We ran vdW-DF-cx on PtAuAl2 (Fm-3m) and found that its volume per atom is 15.2 A^3/atom. We ran HISS on ordered Sn0.25Si0.25Ge0.5 (Pmc2_1) and found that its computed direct gap Eg,dir is 0.657 eV. We ran DFT (r2SCAN) on Al4 Ba1 Ga3 (P4/mmm) and found that its bulk resistivity at room temperature is 17.8 micro-ohm cm. When Ga1 In2 N1 Sb2 (P3m1) is calculated with HSEsol, the N(E) within ~0.2 eV of EF is 0.115 states/eV per atom. We ran DFT (PBEsol) on Cu2TlAlSe3S (P1) and found that its volume per atom is 22.3 A^3/atom. When SnMgSSe (P-4m2) is calculated with PET-OMAD-S (machine-learned potential), the formation energy from the elements is -0.67 eV/atom. When VTiB2 (Amm2) (at 10 GPa) is calculated with PET-OMat-S (machine-learned potential), the lowest zone-centre optic mode frequency (negative when imaginary) is 313.9 cm-1. We ran PET-OMat-S (machine-learned potential) on B3 P2 Sb1 (P3m1) (-0.75% biaxial strain in the (0001) plane) and found that its volume per atom is 13.7 A^3/atom. When ordered Ca0.2Ba0.8Se0.6S0.4 (Cm) is calculated with DFT (PBEsol), the lowest zone-centre optic mode frequency (negative when imaginary) is -68.73 cm-1, the mean clamped-ion dielectric constant is 5.383 and the directionally averaged long-wavelength refractive index is 2.320. We ran PET-OMat-S (machine-learned potential) on La2Pd3Ge (R-3m) (remark: without LO-TO splitting) and found that its highest phonon wavenumber at q = 0 (without LO–TO splitting) is 197 cm-1. When TiZr2N (Immm) is calculated with DFT (r2SCAN), the volume per atom is 16.9 A^3/atom. When MgCdSi2P4 (I-4) is calculated with DFT (r2SCAN), the incompressibility is 82 GPa. When α-silicon nitride is calculated with DFT-LDA, the computed band gap is 4.55 eV. Experiment gives it an optical gap of 5.6 eV (powder, diffuse reflectance edge). We ran PET-MAD-S 1.6 (machine-learned potential) on In3PSb2 (P3m1) (remark: without LO-TO splitting) and found that its highest phonon wavenumber at q = 0 (without LO–TO splitting) is 297 cm-1. We ran PET-MAD-S 1.6 (machine-learned potential) on Mo2 Ru1 Ti1 (I4/mmm) and found that its lowest zone-centre optic mode frequency (negative when imaginary) is 136.2 cm-1. When Sn7Ge6Pb3 (Pm) is calculated with DFT (PBEsol), the N(E) within ~0.4 eV of EF is 0.136 states/eV per atom. When Ni1 Ta3 (Pm-3n) (on the lattice of Ta3Pd) is calculated with DFT (r2SCAN), the lowest zone-centre optic mode frequency (negative when imaginary) is 83.03 cm-1. We ran DFT (r2SCAN) on B19 NbPt (-1.6% uniaxial strain along [001]) and found that its lowest zone-centre optic mode frequency (negative when imaginary) is 77.64 cm-1. When L12 CrPt3 (Pm-3m) (-0.75% biaxial strain in the (001) plane) is calculated with DFT (r2SCAN), the ρ is 18.01 g/cm³, the average nearest-neighbour interatomic distance is 2.734 Å, the shortest bond length from Cr to its first coordination sphere is 2.734 Å, the maximum distance from Cr to its first-shell neighbors is 2.756 Å and the lattice strain perpendicular to the (001) planes is 0.817 %. We ran hybrid DFT (HSE06) on Co1 Nb1 Pb1 (F-43m) (on the lattice of NbIrPb) and found that its lowest zone-centre optic mode frequency (negative when imaginary) is 129.9 cm-1. We ran DFT (r2SCAN) on C3 Ge1 Hf3 Sn1 (Amm2) and found that its formation energy from the elements is 0.15 eV/atom. When β-gallium nitride (-1% biaxial strain in the (110) plane) is calculated with DFT (r2SCAN), the energy difference ΔE with respect to the unstrained lattice is 3.210 meV per atom and the mean biaxial stress (tension positive) is -4.395 GPa. We ran DFT-LDA on Rb2PdF2Br2 (Pmm2) (remark: doubtful: it includes the strain energy of another functional's geometry) and found that its formation energy from the elements is -1.85 eV/atom. We ran SevenNet-0 (machine-learned potential) on TiMoNi (I4mm) and found that its elastic stiffness c44 is 24.51 GPa, its Poisson's ratio (Voigt–Reuss–Hill average) is 0.464, its aggregate compressional wave velocity VP is 4.852 km/s, its polycrystalline shear wave velocity is 1.256 km/s and its θD^el is 176.3 K. We ran r2SCAN+rVV10 on ZrSe2 (R-3m) (at 2 GPa) and found that its computed direct gap Eg,dir is 1.273 eV. As measured, ZrSe2 (P-3m1) at ambient pressure has a smallest direct gap of 1.61 eV. We ran r2SCAN+SOC on Pt1 S2 Se2 Ti1 (P-3m1) (on the lattice of HfPtS2Se2) (remark: doubtful: the gap is so narrow that the bands may be crossed or inverted) and found that its computed band gap is 0.09 eV. We ran TASK on Al6AsSb5 (P3m1) and found that its average electron effective mass is 0.21 m_e. We ran DFT (PBEsol) on NbMoCN (R3m) and found that its lowest zone-centre optic mode frequency (negative when imaginary) is 162.9 cm-1. When Se5 Sn7 Te2 (R-3m) is calculated with HISS, the volume per atom is 28.4 A^3/atom. We ran PBEsol+D3(BJ)-ATM on ordered CdS0.25Se0.5Te0.25 (P-4m2) (at 6 GPa) (remark: without LO-TO splitting) and found that its highest phonon wavenumber at q = 0 (without LO–TO splitting) is 315 cm-1. When ordered Sn0.5Ge0.3Si0.2 (R3m) is calculated with hybrid DFT (HSE06), the volume per atom is 28.2 A^3/atom. When Ir2GaAl (P4/mmm) is calculated with DFT-LDA, the N(E) within ~0.2 eV of EF is 0.397 states/eV per atom, the avg. Fermi velocity vF is 3.423 10⁵ m/s, the VRH shear modulus G is 68.35 GPa, the Hill Young's modulus EH is 188.7 GPa, the elastic stiffness c11 is 306.5 GPa and the elastic stiffness c12 is 241.9 GPa.